Simulation summary

| compound | space group | case | theory | remark | result | experiment |
|---|---|---|---|---|---|---|
| germanium(IV) nitride | I-43d, No. 220 | C_N defect, 1 in 16 | HSEsol | - | theoretical max. energy gap near EF 2.320 eV; theoretical E_gap (HOMO-LUMO) 2.320 eV; total spin magnetic moment of the cell 1 μ_B; maximum local spin moment 0.407 μ_B | - |
| rhombohedral Bi2Se3 | R-3m | sheet, 2 layers | r2SCAN+D4 | - | electron affinity χ 5.0 eV | - |
| BiNbS2Se2 | Pm, No. 6 | free-standing 2D crystal, 2 layers | DFT (LDA) | doubtful | electron affinity χ 5.6 eV | - |
| YScAl2N4 | Cmmm, No. 65 | - | DFT-PBE | - | conduction-band effective mass 0.25 m_e | - |
| TiMoN2 | P-6, No. 174 | - | DFT-PBEsol | - | formation energy -1.1 eV atom⁻¹ | - |
| (010) TaMo surface | Cmmm, No. 65 | 11.6 Å film | DFT (LDA) | - | E_vac − EF 4.5 eV | - |
| TiVO3 | R3c, No. 161 | Pb_V defect, 12.5% Pb | DFT-HSE06 | not the ground state | theoretical max. energy gap near EF 0.924 eV; theoretical E_gap (HOMO-LUMO) 0.924 eV; total spin magnetic moment of the cell 21 μ_B; maximum local spin moment 2.470 μ_B | - |
| chalcopyrite zinc germanium arsenide | I-42d, No. 122 | - | PBE0@PBE | - | theoretical min. direct gap 1.743 eV | band gap = 1.15 eV (chalcopyrite, at Γ) |
| VTaC2 | P4/mmm | (110) surface, 4.3 Å film | r2SCAN+SOC | - | E_vac − EF 3.5 eV | - |
| InBP2 | P3m1, No. 156 | - | PET-OMat-S (machine-learned potential) | - | Voigt–Reuss–Hill shear modulus 43.69 GPa; E_VRH 110.9 GPa; c11 113.1 GPa; c12 34.72 GPa; c13 65.05 GPa; c33 225.5 GPa | - |
| (001) nickel(II) tungstate surface | P2/c, No. 13 | 7.3 Å film | DFT (LDA) | - | slab thickness between the outermost nuclei 6.393 Å | - |
| half-Heusler ScAuSn | F-43m | (110) surface, 6.9 Å film | DFT (LDA) | doubtful: it includes the strain energy of another functional's geometry | surface energy γ 1.7 J m-2 | - |
| NaTh3 | Pm-3m, No. 221 | Th_i^{0} defect, 32-atom cell, Na-rich | DFT-PBEsol | doubtful | defect formation enthalpy ΔHf 0.6 eV | - |
| CaMg2Bi2 | P-3m1, No. 164 | - | DFT-PBE | - | V/N 31 Å3/atom | volume = 29.57 Å³/atom (173 K, diffraction) |
| silver arsenide | P6_3/mmc, No. 194 | - | DFT-PBE | - | formation energy 0.1 eV atom⁻¹ | - |
| AlGa | P4/mmm, No. 123 | - | rSCAN | doubtful: it includes the strain energy of another functional's geometry | ΔE_mix vs. Fm-3m Al and Fm-3m Ga 38.64 meV per atom | - |
| Ti2HfCN2 | I4/mmm, No. 139 | - | MACE-MPA-0 (machine-learned potential) | - | formation energy -1.5 eV atom⁻¹ | - |
| HfMoN2 | P-6m2 | (11-20) surface, 5.9 Å film | DFT-PBEsol | - | surface energy γ 2.5 J m-2 | - |
| Ga2PSb | P3m1, No. 156 | - | DFT-PBE | - | average DOS within approximately ±0.2 eV of the Fermi level 0.057 states/eV per atom | - |
| sphalerite-type cadmium selenide | - | - | DFT-PBE | - | formation energy -0.6 eV atom⁻¹ | CdSe (α (hexagonal), P63mc): formation enthalpy = -136 kJ/mol (298 K) |
| Th2AsPTe2 | P-4m2, No. 115 | - | DFT-r2SCAN | - | B0 78 GPa | - |
| (001) HfNi4As2 surface | P4_2/mnm, No. 136 | 3.8 Å film | r2SCAN+rVV10 | - | E_vac − EF 4.7 eV | - |
| WCr2P3 | P-6m2, No. 187 | - | MACE-MPA-0 (machine-learned potential) | - | formation energy -0.4 eV atom⁻¹ | - |
| α-NaAlO2 | R-3m | neutral O vacancy, under +1.2% of biaxial strain in the (0001) plane (on the ordered crystal's own axes), 28-atom cell | DFT-PBEsol | - | theoretical max. energy gap near EF 2.742 eV; theoretical E_gap (HOMO-LUMO) 2.742 eV | - |